Crystal & Symmetry & System & experimental value & Theory & Remark & Result \\
\hline
SbB2O2F5 & #2 & - & - & r²SCAN & - & G-modulus 8 GPa; Young's modulus of elasticity 21 GPa \\
Ba3MnAsF5 & #186 & - & - & r²SCAN+U & - & G-modulus 27 GPa; Young's modulus of elasticity 71 GPa \\
Ti2NbO5 & P-1 & - & - & r²SCAN+U & - & ΔHf -3.06 eV per atom \\
Sr2Lu2O5 & Pbam & - & - & r²SCAN & - & ΔHf -3.44 eV per atom \\
AgSbTe & P21/c & (110) surface & - & r²SCAN+rVV10 & - & surface energy per unit area 0.33 J m⁻² \\
Ca4MgNiSi2 & #140 & - & - & r²SCAN & - & mass density 2.71 g/cm³; energy relative to competing phases 120 meV/atom; cohesive energy per atom 3.35 eV per atom; density of states at the Fermi level 0.16 per eV per atom \\
AlMo4N5 & #194 & - & - & r²SCAN & - & atomic volume 9.7 A^3/atom \\
Li3LaAs2 & P-3m1 & - & - & G0W0 with spin-orbit coupling & - & computed electronic band gap 0.81 eV \\
rhombohedral perovskite BiAlO3 & - & - & density = 8.201 g/cm³ (perovskite, from unit-cell volume) & r²SCAN & - & mass density 8.47 g/cm³; energy relative to competing phases 53 meV/atom; cohesive energy per atom 5.14 eV per atom \\
(101) Cs2ZnGe4S10 surface & #82 & - & - & r²SCAN & - & surface energy per unit area 0.18 J m⁻² \\
NiPdB & Pmn21 & - & - & r²SCAN & - & magnetic moment per atom 0.00 Bohr magnetons per atom \\
B1 AgBr & - & - & band gap = 2.69 eV (4.2 K, optical absorption); AgBr (phase not stated): smallest direct gap = 4.44 eV (4.2 K, exciton peak plus binding energy, optical absorption) & HSE & - & computed minimum direct energy gap 3.87 eV; computed fundamental gap including spin–orbit effects 1.91 eV \\
Nb8Fe7IrSb8 & #216 & - & - & r²SCAN & - & K0 180 GPa \\
CsBeVS3 & P21/m & - & - & r²SCAN & - & mass density 3.47 g/cm³; energy relative to competing phases 81 meV/atom; cohesive energy per atom 4.26 eV per atom \\
(100) spinel LiNi2O4 surface & - & - & - & r²SCAN & perhaps lowered by a distortion & surface energy per unit area 0.95 J m⁻² \\
Al2Te2S & Cc & - & - & r²SCAN+rVV10 & - & mass density 3.84 g/cm³; energy relative to competing phases 15 meV/atom; cohesive energy per atom 3.87 eV per atom \\
CrSnF7 & Cmme & - & - & r²SCAN+U+rVV10 & - & mass density 4.89 g/cm³; energy relative to competing phases 33 meV/atom \\
CaI2 & #136 & - & - & r²SCAN+rVV10 & - & atomic volume 41.8 A^3/atom \\
TiTa4Se5S3 & #186 & - & - & r²SCAN+rVV10 & - & atomic volume 19.5 A^3/atom \\
Sn3S5 & #63 & - & - & r²SCAN+rVV10 & - & magnetic moment per atom 0.00 Bohr magnetons per atom \\
Mn4AlF15 & #15 & - & - & r²SCAN+U & - & maximum local magnetic moment 3.29 μB; saturation magnetization 0.77 T; energy of the lowest non-ferromagnetic order relative to the ferromagnetic state 5 meV per magnetic atom \\
Sr2CoPdO4 & #139 & - & - & r²SCAN+U & - & ΔHf -2.04 eV per atom \\
FeNi6B3 & #186 & - & - & GGA-PBEsol & - & atomic volume 8.9 A^3/atom \\
Mn3Ni4Ga & #123 & - & - & r²SCAN & the magnetic order is undecided & magnetic moment per atom 1.82 Bohr magnetons per atom \\
CuCrTiO4 & #2 & - & - & r²SCAN+U & - & mass density 4.52 g/cm³; energy relative to competing phases 45 meV/atom \\
CoRhGe & Cmcm & (010) surface & - & r²SCAN & - & electron work function 4.45 eV \\
Pt4Ge5 & #11 & - & - & r²SCAN & - & ΔHf -0.34 eV per atom \\
Al6TcO12 & #148 & - & - & HSE & - & ΔHf -2.67 eV per atom \\
Zn3BN3 & #62 & - & - & r²SCAN & - & atomic volume 11.6 A^3/atom \\
RbCr3O8 & #147 & - & - & r²SCAN & the magnetic order is undecided & maximum local magnetic moment 2.24 μB; saturation magnetization 0.19 T; energy of the lowest non-ferromagnetic order relative to the ferromagnetic state 0.0 meV per magnetic atom \\
Ta3Si & #62 & - & - & r²SCAN & - & atomic volume 16.8 A^3/atom \\
BaSbSeS2 & #14 & - & - & vdW-DF-cx & - & atomic volume 27.2 A^3/atom \\